SG4 run on Y2C3N6 (C2/m, No. 12) finished: electron effective mass m* = 0.80 m0
HSE06 hybrid DFT run on MgZn4S3Se2 (R3m), +1.2% uniaxial strain along [1-100] finished: computed lowest direct bandgap = 2.568 eV, strain energy per atom = 0.775 meV/atom, axial stress under uniaxial loading (tensile positive) = 0.957 GPa
PET-OMat-S (machine-learned potential) run on ScRhNiCu intermetallic (F-43m, No. 216) finished: lowest zone-center optical phonon frequency (negative if imaginary) = 138.9 1/cm
LAK run on Li3Nb3Fe2OsSn3 (Imm2) (remark: doubtful) finished: hole effective mass (harmonic mean over directions) = 0.766 m0
r2SCAN+SOC run on ZrPdCuSn intermetallic (F-43m, No. 216) finished: ΔEf = -0.49 eV/atom
r2SCAN meta-GGA run on K2BaCd2O4 (potassium barium cadmium oxide) (C2/m, No. 12) finished: lowest zone-center optical phonon frequency (negative if imaginary) = 70.72 1/cm
DFT-LDA run on MoAl (P63/mmc), on the lattice of TaAl finished: electronic density of states near the Fermi level (within about 0.2 eV) = 0.735 states/eV per atom, ⟨vF⟩ = 5.234 10⁵ m/s
r2SCAN+D4 run on Lu3CuO6 (P-1) (remark: doubtful) finished: relative permittivity εr (electronic contribution, averaged over directions) = 5.930, zero-frequency electronic refractive index (directional average) = 2.435
r2SCAN+rVV10 run on Sn2TiTe6 (C2/m) finished: electronic density of states near the Fermi level (within about 0.2 eV) = 0.430 states/eV per atom, Voigt–Reuss–Hill shear modulus = 12.43 GPa, Hill-averaged Young's modulus = 32.48 GPa, VRH Poisson's ratio = 0.306
r2SCAN+SOC run on Rh2Cd3AuZn6 intermetallic (I4mm, No. 107) finished: electronic density of states near the Fermi level (within about 0.4 eV) = 0.294 states/eV per atom
evGW0@r2SCAN run on SrH2CaO2BrCl (Cm, No. 8) finished: computed energy band gap = 7.61 eV
HSE06 hybrid DFT run on LaLuNb2O8 (lanthanum lutetium niobium oxide) (Cm, No. 8), under biaxial strain of +2% in the (001) plane finished: computed energy band gap = 4.17 eV
HSE06 hybrid DFT run on Ta3Nb5AlGaGe2 (P1, No. 1) finished: atomic volume = 16.9 A^3/atom
r2SCAN+rVV10 run on Cs2Cd2BrCl5 (Cm) finished: electron effective mass m* = 0.41 m0
HSE06 hybrid DFT run on Al6P5As (P-4m2, No. 115), -1.6% uniaxial strain parallel to [001] finished: computed energy band gap = 2.10 eV
HSE06 hybrid DFT run on EuRhGa (P4/nmm) finished: ΔEf = -0.79 eV/atom
HSE06 hybrid DFT run on LaTiSi3 (lanthanum titanium silicide) (P63/mmc, No. 194) finished: computed energy band gap = 0.00 eV
HSE03 run on CoNiZn2 intermetallic (P4/mmm, No. 123) finished: atomic volume = 11.7 A^3/atom
HSE06 hybrid DFT run on BeCd2O3 (beryllium cadmium oxide) (Imm2, No. 44) finished: computed lowest direct bandgap = 1.952 eV, hole effective mass (harmonic mean over directions) = 0.715 m0
DFT (PBEsol) run on BiSb3S4O4 (Amm2, No. 38) finished: ΔEf = -0.78 eV/atom
DFT (PBEsol) run on MgTi3C (magnesium titanium carbide) (Pm-3m, No. 221) finished: ΔEf = -0.37 eV/atom
r2SCAN+D3(BJ) run on 1T-HfS2 (P-3m1), at 2 GPa (remark: without LO-TO splitting) finished: highest optical phonon frequency at Γ = 348 1/cm [lab value: HfS2 (1T, P-3m1) at ambient pressure: highest zone-centre phonon 340.2 cm⁻¹ (300 K, Raman scattering)]
DFT (PBEsol) run on Zn2SnSiSb2P2 (P1, No. 1) (remark: doubtful) finished: εs = 17.6
DFT-LDA run on C15b ZrNi5 finished: atomic volume = 11.7 A^3/atom
PET-OMAD-S (machine-learned potential) run on ordered In0.25Al0.75P (Pm, No. 6) (remark: without LO-TO splitting) finished: highest optical phonon frequency at Γ = 436 1/cm
r2SCANh run on HgB2C8P8 (P-3m1, No. 164) finished: computed energy band gap = 1.10 eV
HSE06 hybrid DFT run on LiCdSeI (R3m) finished: electron effective mass m* = 0.18 m0
HSEsol run on ZrIn3 intermetallic (I4/mmm, No. 139), under biaxial strain of +2.4% in the (001) plane, other dimensions fixed finished: computed energy band gap = 0.00 eV
HISS run on Pd2Cu2Sn intermetallic (I4mm, No. 107), fixed Au2Cu2Sn cell finished: electronic density of states near the Fermi level (within about 0.2 eV) = 0.261 states/eV per atom
DFT-LDA run on NaLiAl2Te4 (I-4) finished: atomic volume = 30.8 A^3/atom
HSE06 hybrid DFT run on GaAl2BSb4 (Amm2, No. 38) finished: computed energy band gap = 0.34 eV
PET-OMAD-S (machine-learned potential) run on AuIrSe2 (gold iridium selenide) (R-3m, No. 166) finished: lowest zone-center optical phonon frequency (negative if imaginary) = 63.65 1/cm